Computed values

r2SCAN+rVV10 run on TiZnSb2 [I-42d, No. 122], (116) surface plane (remark: may be polar) finished: surface energy per unit area = 0.33 J m-2
DFT-r2SCAN run on orthorhombic lithium magnesium nitride finished: calculated band gap E_g = 2.96 eV [experiment: LiMgN (alloy, Fm-3m): band gap = 3.3 eV]